First-principles data

SrCuSi (P$\bar{6}$m2) by DFT-r2SCAN -> free-carrier plasma energy without interband screening 4.91 eV, lowest principal unscreened plasma frequency 1.68 eV, lowest plasmon energy ħω_pl 3.09 eV, onset of interband transitions 0.43 eV, extent of the optically clear region above the plasmon energy 0.00 eV, −ε$_{1}$/ε$_{2}$ at 633 nm 0.77
Sr2AuGe3 (Fmmm) by DFT-r2SCAN -> real part ε$_{1}$ of the complex permittivity for 633 nm light 11, ε$_{2}$ at 633 nm 16
CsC4O3SF9 (P21) by r2SCAN+rVV10 -> mean atomic volume 14 Å3/atom [experimental value: volume = 14.69 Å³/atom (173 K, diffraction)]
Ba4IrBr3 (P2/c) by r2SCAN+rVV10 -> average Bader charge of Ba 1.21 e, average Bader charge of Ir -2.21 e, average Bader charge of Br -0.88 e